Crystal; Symmetry; System; observed; Functional; Remark; Result
Cd3Hg3SeTe5; #8; -; -; r²SCANh; -; "calculated largest E_g near the Fermi energy 0.436 eV; calculated HOMO-LUMO gap 0.436 eV"
AlCr3Mn2S8; #166; neutral S_i defect, 28-atom host supercell; -; SOGGA11; -; "calculated largest E_g near the Fermi energy 0.400 eV; calculated HOMO-LUMO gap 0.400 eV"
PtSe2Br2; -; neutral Br vacancy in a sheet, 20-atom cell; -; HSE; -; "calculated largest E_g near the Fermi energy 0.774 eV; calculated HOMO-LUMO gap 0.774 eV; total magnetization of the cell 1 μB; largest atomic spin magnetic moment 0.377 μB"
B-O5Ta2; #15; Ge_Ta defect, substitution level 1/8; undoped O5Ta2 (phase not stated): band gap 4.1 eV (approximate value); r²SCAN; -; "calculated largest E_g near the Fermi energy 2.855 eV; calculated HOMO-LUMO gap 0.730 eV"
SSeSn; #156; neutral S_Sn defect (site 3 of 4), 36-atom host supercell; SSeSn (alloy, P-3m1): band gap 1.59 eV (nanostructure, diffuse reflectance); MVS; -; "calculated largest E_g near the Fermi energy 1.315 eV; calculated HOMO-LUMO gap 1.315 eV"
I2Mg2Se; -; 2D slab; -; HSE; -; "calculated largest E_g near the Fermi energy 3.528 eV; calculated HOMO-LUMO gap 3.528 eV"
low-pressure BMg3N3; -; Ge_Mg defect (4-fold site), substitution level 1/24; -; HSE; -; "calculated largest E_g near the Fermi energy 1.273 eV; calculated HOMO-LUMO gap 1.273 eV"
CsGdS2; P63/mmc; neutral Gd vacancy, 32-atom cell; -; HSE; doubtful: the k-mesh, or the interpolation on it, may be too coarse; calculated largest E_g near the Fermi energy 1.962 eV